{"compound": "NiAs-type RhTe", "method": "r2SCAN+rVV10", "magnetization M [μ_B/atom]": 0.00}
{"compound": "LuCl3", "space_group": "Cmcm, #63", "method": "r2SCAN+rVV10", "magnetization M [μ_B/atom]": 0.00}
{"compound": "LiAlO2", "space_group": "I41/amd", "method": "r2SCAN", "magnetization M [μ_B/atom]": 0.00}
{"compound": "Ni2NaAs2", "space_group": "C2/m, #12", "method": "r2SCAN", "magnetization M [μ_B/atom]": 0.00}
{"compound": "SrLa3Sb2", "space_group": "P4/nmm", "method": "PBE", "magnetization M [μ_B/atom]": 0.00}
{"compound": "Co4FeMnGe2", "space_group": "P4/mmm, #123", "method": "r2SCAN", "magnetization M [μ_B/atom]": 1.38}
{"compound": "PtRu2Ho3", "space_group": "P-3m1, #164", "method": "PBEsol", "remark": "4f moments left out", "magnetization M [μ_B/atom]": 0.00}
{"compound": "HoAgPb", "space_group": "P63mc", "method": "r2SCAN", "remark": "4f moments left out", "magnetization M [μ_B/atom]": 0.00}
{"compound": "RhScSb", "space_group": "F-43m, #216", "method": "r2SCAN", "magnetization M [μ_B/atom]": 0.00}
{"compound": "SnRh2SbP2", "space_group": "P2_1, #4", "method": "r2SCAN", "magnetization M [μ_B/atom]": 0.00}
{"compound": "Ba2Rh3Cu", "space_group": "R-3m", "method": "r2SCAN", "remark": "the magnetic order is undecided", "magnetization M [μ_B/atom]": 0.00}
{"compound": "Sc2MgZrAs4", "space_group": "I4/mmm", "method": "r2SCAN", "magnetization M [μ_B/atom]": 0.00}
{"compound": "alpha-CoNaO2", "method": "r2SCAN+rVV10", "magnetization M [μ_B/atom]": 0.00}
{"compound": "tetragonal ZrH2", "method": "r2SCAN", "magnetization M [μ_B/atom]": 0.00}
{"compound": "PtLa2Ge", "space_group": "Amm2, #38", "method": "r2SCAN", "magnetization M [μ_B/atom]": 0.00}
{"compound": "Rh2Ge3O10", "space_group": "C2/m", "method": "r2SCAN", "magnetization M [μ_B/atom]": 0.00}
{"compound": "Ag2Ti2N", "space_group": "P-3m1, #164", "method": "PBEsol", "magnetization M [μ_B/atom]": 0.00}
{"compound": "BaLiPO4", "space_group": "P6_3, #173", "method": "r2SCAN", "magnetization M [μ_B/atom]": 0.00}
{"compound": "NaCl-type LaO", "method": "r2SCAN+rVV10", "magnetization M [μ_B/atom]": 0.00}
{"compound": "Ni5Li4O7", "space_group": "P-3m1, #164", "method": "r2SCAN", "remark": "the magnetic order is undecided", "magnetization M [μ_B/atom]": 0.00}
{"compound": "rocksalt LaN", "space_group": "Fm-3m, #225", "method": "r2SCAN+rVV10", "magnetization M [μ_B/atom]": 0.00}
{"compound": "Zn2BaO3", "space_group": "Cmc2_1, #36", "method": "r2SCAN", "magnetization M [μ_B/atom]": 0.00}
{"compound": "UAsSe", "space_group": "P4/nmm, #129", "method": "r2SCAN", "remark": "the magnetic order is undecided", "magnetization M [μ_B/atom]": 0.89, "observed": "saturation moment per atom 0.43 μB (4.2 K, spontaneous moment from easy-axis magnetisation)"}
{"compound": "BiSrAsO6", "space_group": "P312, #149", "method": "r2SCAN", "magnetization M [μ_B/atom]": 0.00}